[HSE06] TaV3P2 (I4mm): formation energy from the elements = -0.91 eV/atom
[rVV10] Sn2F3Br (Cmcm): formation energy from the elements = -2.08 eV/atom
[HSE06] RbIrS2 (P-3m1) (remark: doubtful: it includes the strain energy of another functional's geometry): formation energy from the elements = -0.83 eV/atom
[rev-vdW-DF2] PbCd2Se3 (Imm2): formation energy from the elements = -0.46 eV/atom
[PBEsol] Ga2NP (Pmc21): formation energy from the elements = -0.35 eV/atom
[HSE06] PbSi4C (Imm2): formation energy from the elements = 0.55 eV/atom
[RPA@r2SCAN] NbWGeC3 (P3m1): formation energy from the elements = 0.45 eV/atom
[SOGGA11] NbMo4Pt2Rh (P-4m2): formation energy from the elements = -0.30 eV/atom
[HSE06] ordered Nb0.25Ta0.75 (P4_2/mmc): formation energy from the elements = 0.00 eV/atom
[TM] Zr3Sb (Pmmn) (remark: doubtful: it includes the strain energy of another functional's geometry): formation energy from the elements = -0.47 eV/atom
[PET-MAD-S 1.6 (machine-learned potential)] Ba2Zn2SiGe (P-6m2): formation energy from the elements = -0.55 eV/atom
[PBEsol] TaNb3As2P2 (Cm): formation energy from the elements = -0.90 eV/atom
[optPBE-vdW] In2CrN3 (C2/m): formation energy from the elements = 0.12 eV/atom
[PET-OMAD-S (machine-learned potential)] Ti4SiSn (C2/m): formation energy from the elements = -0.44 eV/atom
[revTPSS] SrCa5S2Se4 (C2/m) (remark: doubtful: it includes the strain energy of another functional's geometry): formation energy from the elements = -2.18 eV/atom
[LDA] CaGaAsO (P6_3mc) (remark: doubtful: it includes the strain energy of another functional's geometry): formation energy from the elements = -1.78 eV/atom
[r2SCAN] Ga5AlP4As2 (P3m1): formation energy from the elements = -0.35 eV/atom
[PBEsol] Pb4CdTe3Se2 (C2/m): formation energy from the elements = -0.39 eV/atom
[PET-MAD-S 1.6 (machine-learned potential)] BaAg2SiS2Te2 (C2): formation energy from the elements = -0.85 eV/atom
[LDA] Ti2Rh (I4/mmm): formation energy from the elements = -0.65 eV/atom
[PBEsol] Cd3STe2 (C2) (remark: doubtful: it relaxed to a cell whose proportions differ from the given one's by over 8%): formation energy from the elements = -0.36 eV/atom
[PET-OMat-S (machine-learned potential)] ZrPd3 (Pm-3m): formation energy from the elements = -0.82 eV/atom; vs lab value: ZrPd3 (P63/mmc): formation enthalpy -337.6 kJ/mol, or -0.8747 eV/atom (powder, direct synthesis calorimetry)
[r2SCAN] LaYO3 (P21/m): formation energy from the elements = -3.69 eV/atom
[MACE-MPA-0 (machine-learned potential)] InGa2Al2P3Sb2 (Cm): formation energy from the elements = -0.30 eV/atom
[PET-MAD-S 1.6 (machine-learned potential)] CaHg4S3Te2 (R3m): formation energy from the elements = -0.44 eV/atom
[HSE06] BaGa4Si3 (P4/mmm): formation energy from the elements = -0.11 eV/atom
[PBEsol] ScYN2 (Pmmm): formation energy from the elements = -1.93 eV/atom
[LDA] chalcopyrite CuBSe2 (I-42d): formation energy from the elements = -0.13 eV/atom
[r2SCAN+SOC] Hf2ZrTaN4 (P3m1): formation energy from the elements = -1.69 eV/atom
[PET-MAD-S 1.6 (machine-learned potential)] SnHgS2 (R3m): formation energy from the elements = -0.27 eV/atom
[HSE06] Y2IrPdC (P4/mmm): formation energy from the elements = -0.84 eV/atom
[OFR2] Ti4CuZn (P4/mmm): formation energy from the elements = -0.15 eV/atom